Co1 Ir5 Rh4 (P4/mmm), Ag at the Ir position (site 2 of 3), 20% Ag doping
functional: PBEsol+DMFT
long-time d-shell moment in the paramagnet (maximum over sites): 0.930 μB
maximum short-time (τ = 0) d-shell moment: 1.711 μB

Al9 Ni2 (P21/c), neutral Al vacancy (site 5 of 5), 44-atom host supercell
functional: r²SCAN
remark: doubtful: the result may have an error that comes from the set-up or the analysis
mean radial shift ⟨Δr⟩ of the defect's first neighbours (negative if inward): 0.084 angstrom

In3 O14 Sc1 Si4 (R-3m)
functional: SevenNet-0 (machine-learned potential)
θD^el: 643.2 K

CaLaNi4Ge2 (P-6m2), neutral La interstitial, 32-atom cell
functional: PBEsol
electronic density of states near the Fermi level (within about 0.4 eV): 0.700 states/eV per atom

Nb7V (I4/mmm), neutral Nb vacancy (next to 13 Nb and 1 V), 32-atom cell, V-rich
functional: HSE06
remark: doubtful: it includes the strain energy of another functional's geometry
E_form: 2.98 eV

Al1 Pd2 Sr2 (Fdd2)
functional: r²SCAN
electronic density of states near the Fermi level (within about 0.2 eV): 0.513 states/eV per atom

(010) Ca3 Fe1 N3 surface (Cmcm), 9.9 Å thick film
functional: HSE06
net magnetization: 0.43 μ_B/atom

wolframite-type MgWO4 (P2/c)
functional: r²SCAN
cell volume per atom: 10.9 Å3/atom
lab value: volume 10.98 Å³/atom (diffraction)

(110) As1 Hg1 Sb1 Sr2 surface (Cmc21), 8.8 Å thick film
functional: BEEF-vdW
calculated E_gap: 0.54 eV

ordered Tl2S0.5Se0.5 (P-1)
functional: PBEsol
electronic density of states near the Fermi level (within about 0.4 eV): 0.112 states/eV per atom
shear modulus (VRH average): 9.60 GPa
VRH-averaged elastic modulus E: 24.97 GPa
Poisson's ratio (Voigt–Reuss–Hill average): 0.300
polycrystalline longitudinal elastic wave velocity vl: 1.984 km/s
polycrystalline shear wave velocity: 1.059 km/s

In1 Pt4 Sr2 Zn3 (P-4m2), Tl at the In position, 1 out of 4
functional: HSEsol
electronic density of states near the Fermi level (within about 0.4 eV): 0.292 states/eV per atom

Al1 Cu2 Ga1 Y1 (Fmm2)
functional: PBEsol
crystallographic density Dx: 6.183 g/cm3
mean nearest-neighbor separation: 2.550 angstrom
Ga–neighbour distance averaged over the 5 closest atoms: 2.417 angstrom
Al–neighbour distance averaged over the 5 closest atoms: 2.412 angstrom

(0001) Ga1 In8 Mg6 surface (R-3), 12.2 Å thick film
functional: PBEsol
E_vac − EF: 4.01 eV

A15 Nb3In, Zn at the Nb position, 1 out of 24
functional: r2SCAN+SOC
remark: doubtful: it includes the strain energy of another functional's geometry
substitutional energy: -0.02 eV

Se6 V1 Zr2 (R-3)
functional: BEEF-vdW
remark: doubtful: it includes the strain energy of another functional's geometry
formation enthalpy: -1.05 eV/atom

Al3 In2 Pd1 Y3 (P-62m)
functional: HSE06
electronic density of states near the Fermi level (within about 0.2 eV): 0.245 states/eV per atom

(110) Mg2 Y3 surface (P4/mmm), 10.4 Å thick film
functional: PBEsol
electronic density of states near the Fermi level (within about 0.2 eV): 1.355 states/eV per atom

S7 Te1 V1 W3 (P3m1), neutral Te antisite on the S site (site 2 of 7), 36-atom host supercell
functional: r2SCAN+D3(BJ)
maximum atomic displacement in the host lattice: 0.201 angstrom

BaCaIrGa (R3m), (11-20) surface, 6.5 Å film
functional: LDA
remark: doubtful: it includes the strain energy of another functional's geometry
surface energy σ: 0.98 J/m²

Al4 Mo1 (Cm), Ga at the Al position (site 6 of 7), 1 out of 24
functional: r2SCAN+D3(BJ)-ATM+SOC
electronic density of states near the Fermi level (within about 0.4 eV): 0.335 states/eV per atom

C8 Hf7 Sr1 (Fmmm), closely spaced impurity pair
functional: MS1
remark: doubtful: it includes the strain energy of another functional's geometry
defect pairing energy (negative when pairing is favourable): -0.541 eV

Co2 Sc5 Te1 (Fmmm)
functional: PBEsol
electronic density of states near the Fermi level (within about 0.4 eV): 0.978 states/eV per atom

Bi3 O5 (P-1), Sn at the Bi position (site 1 of 4), 1 out of 12
functional: HSE06
a-axis lattice constant: 5.785 angstrom
b-axis lattice constant: 6.634 angstrom
lattice parameter c: 7.915 angstrom
average of the 6 shortest interatomic distances from the doping site: 2.071 angstrom
ΔV_atom/V_atom: -2.933 %

As1 Cu1 Ga2 Se2 (I-4m2), Ge at the As position, 1 out of 9
functional: r²SCAN
calculated largest Eg near the Fermi energy: 0.237 eV
calculated gap between the highest occupied and lowest unoccupied levels: 0.000 eV

Ge4 S2 Se1 Te1 (R3m), neutral S antisite on the Se site, 32-atom host supercell, chemical potentials taken from the elemental phases
functional: r²SCAN
E_form: -0.01 eV

(101) Ir4 Nb5 Pd1 surface (P4/mmm), 5.6 Å thick film
functional: HSE06
E_vac − EF: 4.03 eV

Sb1 Zr2 (I4/mmm), neutral Sb vacancy, 30-atom host supercell
functional: PBEsol
electronic density of states near the Fermi level (within about 0.4 eV): 0.756 states/eV per atom

Cu1 Pd3 Sr2 Zn4 (P-4m2)
functional: v2-sregTM
electronic density of states near the Fermi level (within about 0.4 eV): 0.380 states/eV per atom

Fe3 Ni13 (P-6m2), Pd at the Ni position (next to 12 Ni), 1 out of 39
functional: PBEsol
a-axis lattice constant: 4.942 angstrom
lattice parameter c: 8.054 angstrom
average of the 12 shortest interatomic distances from the doping site: 2.520 angstrom
ΔV_atom/V_atom: 0.940 %

pseudobrookite-type MgTi2O5, P at the O position (next to 1 Mg and 3 Ti), 1 out of 30
functional: SevenNet-l3i5 (machine-learned potential)
substitutional energy: 6.58 eV

(001) Br2 Cs2 I4 Nb1 surface (C2/m), 13.1 Å thick film
functional: PBEsol
E_vac − EF: 4.16 eV

Mg1 Pt2 W1 (P4/mmm), Pb at the Mg position, 1 out of 8
functional: r²SCAN
remark: doubtful
substitutional energy: 2.05 eV